Simulation summary

| Formula | Space group | expt. | Functional | Result |
|---|---|---|---|---|
| BeVO2(AsO4) | P1 | - | HSE06 hybrid DFT | computed smallest valence-to-conduction band separation at the same k-point 3.01 eV |
| NaMn2ScO6 | P21/m | - | HSE06 hybrid DFT | computed smallest valence-to-conduction band separation at the same k-point 3.07 eV |
| Bi3O4Br | P4/mmm | - | HSE06 hybrid DFT | computed smallest valence-to-conduction band separation at the same k-point 2.58 eV |
| CuAl2PN4 | I-4 | - | HSE06 hybrid DFT | computed smallest valence-to-conduction band separation at the same k-point 4.13 eV |
| RbGd2F7 | Aem2 | - | DFT (PBE) | computed smallest valence-to-conduction band separation at the same k-point 4.05 eV |
| Ag3LuTe3 | R-3c | - | HSE06 hybrid DFT | computed smallest valence-to-conduction band separation at the same k-point 0.91 eV |
| Li2CuSb | F-43m | - | r2SCAN meta-GGA | computed smallest valence-to-conduction band separation at the same k-point 1.44 eV |
| FeVO3(OH) | Cc | - | HSE06 hybrid DFT | computed smallest valence-to-conduction band separation at the same k-point 2.78 eV; ρ_calc 4.51 g cm⁻³ |
| galena (PbS) | Fm-3m | smallest direct gap 0.41 eV (rocksalt, 300 K) | r2SCAN+rVV10 | computed smallest valence-to-conduction band separation at the same k-point 0.59 eV |
| CaLa2Se4 | I-42d | - | HSE06 hybrid DFT | computed smallest valence-to-conduction band separation at the same k-point 2.59 eV |
| Cs2Hf2O5 | C2/m | - | HSE06 hybrid DFT | computed smallest valence-to-conduction band separation at the same k-point 5.39 eV; ρ_calc 6.33 g cm⁻³; decomposition energy (negative if stable) 27 meV/atom |
| magnesium scandium sulfide thiospinel | - | band gap 3.0 eV (powder, 300 K, optical) | HSE06 hybrid DFT | computed smallest valence-to-conduction band separation at the same k-point 2.61 eV |
| AgCaTeF | P4/nmm | - | HSE06 hybrid DFT | computed smallest valence-to-conduction band separation at the same k-point 2.31 eV |
| CsTlI4 | Cmcm | - | DFT (PBE) | computed smallest valence-to-conduction band separation at the same k-point 1.63 eV |
| zinc thioaluminate | Fd-3m | - | DFT (PBE) | computed smallest valence-to-conduction band separation at the same k-point 2.52 eV |
| BaGe2S5 | Cm | BaGe2S5 (cubic, Fd-3m): density 3.55 g/cm³ (calculated from X-ray cell) | HSEsol | computed smallest valence-to-conduction band separation at the same k-point 2.68 eV; ρ_calc 3.84 g cm⁻³; decomposition energy (negative if stable) 38 meV/atom |
| Cs2NiI6 | P63mc | - | HSE06 hybrid DFT | computed smallest valence-to-conduction band separation at the same k-point 0.87 eV |
| Au2IBr | R3 | - | HSE06 hybrid DFT | computed smallest valence-to-conduction band separation at the same k-point 2.29 eV |
| KSbO3 | R-3 | - | r2SCANh | computed smallest valence-to-conduction band separation at the same k-point 4.78 eV; ρ_calc 4.55 g cm⁻³ |
| Zn2ThSe4 | Cccm | - | HSE06 hybrid DFT | computed smallest valence-to-conduction band separation at the same k-point 2.23 eV |
| 6H-Ba3SrTa2O9 | - | - | r2SCAN meta-GGA | computed smallest valence-to-conduction band separation at the same k-point 4.69 eV |
| antiferroelectric sodium cyanide | Pmmn | - | HSE06 hybrid DFT | computed smallest valence-to-conduction band separation at the same k-point 7.10 eV |
| ScMoO4(IO3) | P-1 | - | HSE06 hybrid DFT | computed smallest valence-to-conduction band separation at the same k-point 4.95 eV |
| LiLa5S8 | I-4 | - | HSE06 hybrid DFT | computed smallest valence-to-conduction band separation at the same k-point 2.77 eV |
| Tl2TeS2 | Cmc21 | - | HSEsol | computed smallest valence-to-conduction band separation at the same k-point 0.94 eV; computed SOC-corrected band gap 0.60 eV; ρ_calc 7.13 g cm⁻³; decomposition energy (negative if stable) 18 meV/atom |
| InN | F-43m | band gap 0.61 eV (zincblende, direct) | HSE06 hybrid DFT | computed smallest valence-to-conduction band separation at the same k-point 0.47 eV |
| uranium oxytetrafluoride | R3m | - | r2SCAN+rVV10 | computed smallest valence-to-conduction band separation at the same k-point 2.85 eV |
| Cs2Au2BrCl5 | Cmmm | - | HSE06 hybrid DFT | computed smallest valence-to-conduction band separation at the same k-point 0.67 eV |
| Li8Hg3S7 | C2/m | - | HSE06 hybrid DFT | computed smallest valence-to-conduction band separation at the same k-point 2.94 eV |
| LiNiMoCl6 | P2221 | - | r2SCAN+U+rVV10 | computed smallest valence-to-conduction band separation at the same k-point 3.01 eV |
| LiYTe2 | P-3m1 | - | HSE06 hybrid DFT | computed smallest valence-to-conduction band separation at the same k-point 2.47 eV |
| magnesium selenite | Pnma | - | r2SCAN+rVV10 | computed smallest valence-to-conduction band separation at the same k-point 4.93 eV |